Simulation summary

We ran r2SCAN on TiS₂ (Pca2₁) and found that its ρ_calc is 3.556 g/cc, its mean nearest-neighbor separation is 2.369 Å, its a is 6.069 Å, its cell length b is 5.863 Å, its lattice parameter c is 5.878 Å and its mean Ti-site bond distance (CN = 7) is 2.506 Å. In experiments on TiS2 (P-3m1), the density is 3.22 g/cm³ (approximate). When LaO (Fm3̄m) is calculated with PBEsol, the ρ_calc is 7.794 g/cc, the mean nearest-neighbor separation is 2.546 Å, the a is 5.092 Å and the mean La-site bond distance (CN = 6) is 2.546 Å. When LaO (Fm-3m) is measured, a = 5.144 Å (powder). When CoNiO₂ (P4/mmm) is calculated with PBEsol (remark: not the ground state), the ρ_calc is 7.041 g/cc, the mean nearest-neighbor separation is 2.046 Å, the a is 2.894 Å, the lattice parameter c is 4.215 Å and the mean Co-site bond distance (CN = 6) is 2.067 Å. When MgCdZnO₃ (P1) (Cm ordering, 56% unlike pairs) is calculated with PBEsol, the ρ_calc is 5.252 g/cc and the mean nearest-neighbor separation is 2.003 Å. When KAlZr2O6 (Fm-3m) is calculated with r2SCAN, the ρ_calc is 4.082 g/cc, the mean nearest-neighbor separation is 2.232 Å, the a is 8.246 Å and the minimum distance from Al to any other atom is 2.915 Å. When Ag₃As (P6₃/mmc) is calculated with PBEsol, the ρ_calc is 9.114 g/cc, the mean nearest-neighbor separation is 2.635 Å, the a is 4.550 Å, the lattice parameter c is 8.100 Å and the first-shell ⟨d⟩ at the Ag site is 2.898 Å. We ran PBEsol on Ga₃InSb₄ (P3m1) and found that its ρ_calc is 5.606 g/cc, its mean nearest-neighbor separation is 2.672 Å, its a is 4.381 Å, its lattice parameter c is 14.45 Å and its mean Sb-site bond distance (CN = 4) is 2.693 Å. We ran PBE on LiLa₂ZnIn₂ (P6̄m2) and found that its ρ_calc is 6.076 g/cc, its mean nearest-neighbor separation is 3.040 Å, its a is 4.946 Å, its lattice parameter c is 7.480 Å and its mean La-site bond distance (CN = 14) is 3.460 Å. When Ag3Cu2NiIn2 (Amm2) is calculated with PBEsol, the ρ_calc is 9.868 g/cc, the mean nearest-neighbor separation is 2.697 Å, the a is 4.511 Å, the cell length b is 5.603 Å, the lattice parameter c is 9.838 Å and the mean In-site bond distance (CN = 12) is 2.819 Å. When L12 Cu₃Au (Pm3̄m) is calculated with PBE, the ρ_calc is 11.90 g/cc, the mean nearest-neighbor separation is 2.674 Å, the a is 3.782 Å and the mean Cu-site bond distance (CN = 12) is 2.674 Å. When it is measured, a = 3.76 Å (Cu3Au type (L1_2)). We ran PBEsol on HfGeSi₂O₈ (C2) and found that its ρ_calc is 3.493 g/cc, its mean nearest-neighbor separation is 1.662 Å, its a is 7.488 Å, its cell length b is 7.462 Å, its lattice parameter c is 7.408 Å and its interaxial angle β in the conventional cell is 90.87 degrees. We ran PBEsol on Ti₃Ta₂Rh₄Cu (P4mm) and found that its ρ_calc is 11.09 g/cc, its mean nearest-neighbor separation is 2.675 Å, its a is 2.883 Å, its lattice parameter c is 17.66 Å and its first-shell ⟨d⟩ at the Rh site is 2.814 Å. We ran PBEsol on Ta₂O₅ (P1̄) and found that its ρ_calc is 7.570 g/cc, its mean nearest-neighbor separation is 1.919 Å, its a is 3.848 Å, its cell length b is 3.876 Å, its lattice parameter c is 6.778 Å and its first-shell ⟨d⟩ at the Ta site is 1.948 Å. Experimentally, Ta2O5 (rhombic) has a density of 8.2 g/cm³. When Cr₃MnGaIn (P4mm) is calculated with PBEsol, the ρ_calc is 8.476 g/cc, the mean nearest-neighbor separation is 2.461 Å, the a is 2.922 Å, the lattice parameter c is 9.076 Å and the mean In-site bond distance (CN = 14) is 2.870 Å. We ran rev-vdW-DF2 on Sn (Fmmm) and found that its ρ_calc is 7.167 g/cc, its mean nearest-neighbor separation is 3.248 Å, its a is 4.304 Å, its cell length b is 4.866 Å, its lattice parameter c is 5.253 Å and its minimum distance from Sn to any other atom is 3.248 Å. Measurements on Sn (white tin (β, body-centred tetragonal), I41/amd) find a density of 7.3 g/cm³. We ran PBEsol on wurtzite BN and found that its ρ_calc is 3.502 g/cc, its mean nearest-neighbor separation is 1.560 Å, its a is 2.542 Å, its lattice parameter c is 4.204 Å and its mean B-site bond distance (CN = 4) is 1.563 Å. In the lab, it shows a density of 3.48 g/cm³ (wurtzite, 300 K) and a = 2.553, c = 4.228 Å (wurtzite, XRD). When Cs₂Cd₂I₃Br₃ (R3̄m) is calculated with PBEsol, the ρ_calc is 4.984 g/cc, the mean nearest-neighbor separation is 3.070 Å, the a is 8.070 Å, the lattice parameter c is 19.69 Å and the mean I-site bond distance (CN = 2) is 2.938 Å. We ran PBE on Ru2MoSi6 (Immm) and found that its ρ_calc is 6.386 g/cc, its mean nearest-neighbor separation is 2.491 Å, its a is 3.277 Å, its cell length b is 7.598 Å, its lattice parameter c is 9.746 Å and its mean Ru-site bond distance (CN = 10) is 2.608 Å. When layered hexagonal AlN (P6₃/mmc) (initial symmetry P63/mmc) is calculated with r2SCAN, the ρ_calc is 3.483 g/cc, the mean nearest-neighbor separation is 1.902 Å, the a is 3.294 Å and the minimum distance from Al to any other atom is 1.902 Å. Experimentally, AlN (point group 6mm, P63mc) has a density of 3.26 g/cm³. We ran LDA on PbZnS₂ (R3m) and found that its ρ_calc is 5.660 g/cc, its mean nearest-neighbor separation is 2.418 Å, its a is 3.837 Å, its lattice parameter c is 23.24 Å and its mean Zn-site bond distance (CN = 4) is 2.321 Å. When AlGa₃Sb₄ (P4̄3m) ((110) biaxial strain, ε = -3.6%) is calculated with PBE, the ρ_calc is 5.237 g/cc, the mean nearest-neighbor separation is 2.633 Å, the d_min(Sb–first shell) is 2.631 Å, the maximum distance from Sb to its first-shell neighbors is 2.676 Å and the out-of-plane strain ε⊥ for the (110) orientation is 2.643 %. We ran PBEsol on PdIrSi (Amm2) and found that its ρ_calc is 12.97 g/cc, its mean nearest-neighbor separation is 2.368 Å, its a is 3.708 Å, its cell length b is 11.16 Å, its lattice parameter c is 6.061 Å and its first-shell ⟨d⟩ at the Ir site is 2.695 Å. When InGa₂Al₂As₅ (R3m) is calculated with PBEsol, the ρ_calc is 4.752 g/cc, the mean nearest-neighbor separation is 2.469 Å, the a is 4.068 Å, the lattice parameter c is 49.94 Å and the mean As-site bond distance (CN = 4) is 2.494 Å. When AsSb3Se3Te3 (Cm) is calculated with PBE+D3(BJ), the ρ_calc is 6.368 g/cc, the mean nearest-neighbor separation is 2.815 Å, the a is 19.19 Å, the cell length b is 4.089 Å, the lattice parameter c is 7.099 Å and the interaxial angle β in the conventional cell is 97.17 degrees.